First-principles data

Crystal	Symmetry	Case	Method	Remark	Result	measured
HfTaSe4	#164	-	r2SCAN+rVV10	-	K_0 39 GPa	-
Zr5In3	#65	-	hybrid DFT (HSE06)	-	computed band-gap energy 0.0 eV	-
BaTiS4	#15	(100)-plane biaxial strain: -1%	DFT (PBEsol)	-	strain energy 1.380 meV/atom; average in-plane normal stress (+ tensile, − compressive) -0.774 GPa	-
Zn8AlGa	C2/m	-0.5% biaxial strain in the (001) plane	HISS	-	computed band-gap energy 0.0 eV	-
CaAl2S4	I422	+1.6% uniaxial strain along [100]	HSEsol	-	computed smallest valence-to-conduction band gap at the same k-point 4.668 eV	unstrained CaAl2S4 (Fddd): band gap 4.63 eV (single crystal, 300 K, optical energy gap)
ordered In0.5Al0.5P0.5Sb0.5	#156	-	DFT (PBEsol)	-	cell volume per atom 27 Å³/atom	-
hydrogen chloride	#62	at p = 1.5 GPa	SCAN	-	electron effective mass 0.48 m₀	-
NbAu2Co	#123	-	DFT (LDA)	-	cell volume per atom 15 Å³/atom	-
AlB2-type MnB2	P6/mmm	+1.12% shear strain between [1-100] and [0001]	PBEsol+DMFT	-	long-time d-shell moment in the paramagnet (maximum over sites) 1.802 Bohr magnetons; largest instantaneous d-shell moment m_inst 2.493 Bohr magnetons	-
Cr2Fe5Pd3	P2/m	+1.12% shear strain between [001] and [010]	CHGNet 0.3.0 (machine-learned potential)	-	strain energy 0.086 meV/atom; shear stress τ 0.212 GPa	-
MgCd5S2Te4	P3m1	-	DFT (r2SCAN)	-	cell volume per atom 31 Å³/atom	-
cesium silver bismuth bromide	#225	at p = 3 GPa	DFT (LDA)	-	electron effective mass 0.27 m₀	-
AgSn2Se3	Immm	+1% biaxial strain in the (001) plane	DFT (r2SCAN)	-	cell volume per atom 25 Å³/atom	-
Ta5W2	#12	(001)-plane biaxial strain: -1%	PET-OMat-S (machine-learned potential)	-	strain energy 2.893 meV/atom; average in-plane normal stress (+ tensile, − compressive) -2.667 GPa	-
CaAg6Si2	#123	-	DFT (PBEsol)	-	computed band-gap energy 0.0 eV	-
CdSiF6	#148	-	MS2	-	ΔE_f -2.8 eV/atom	-
ordered W0.5Mo0.5Ge0.5Si1.5	#99	-	optB88-vdW	-	computed band-gap energy 0.0 eV	-
Ag2ZnSiSSe3	P1	-	DFT (PBEsol)	-	energy relative to the Cm ordering with 67% unlike pairs -31.22 meV/atom	-
TaFe6Al	#123	-	LAK	-	computed band-gap energy 0.0 eV	-
SnZn3	#221	-	DFT (PBEsol)	without LO-TO splitting	highest-frequency Γ mode without LO–TO splitting 155 cm-1	-
Mo2S2SeTe	-	sheet, +0.8% biaxial strain in its plane	hybrid DFT (HSE06)	-	computed band-gap energy 1.8 eV	-
URhSn5	#123	-	PBEsol+SOC	-	D(E) averaged from about 0.2 eV below to about 0.2 eV above E_F 1.159 states/eV per atom; largest on-site spin moment 1.702 Bohr magnetons; magnitude of the largest atomic orbital magnetic moment 2.153 Bohr magnetons	-
C6H6O4	#4	-	r2SCAN+D3(BJ)	-	shortest H–neighbor distance in the first coordination shell 1.078 Å; maximum distance from H to its first-shell neighbors 1.094 Å	-
ordered In0.125Ga0.875Se0.875S0.125	#156	at p = 6 GPa	r2SCAN+D3(BJ)	-	volumetric strain -11.76 %	-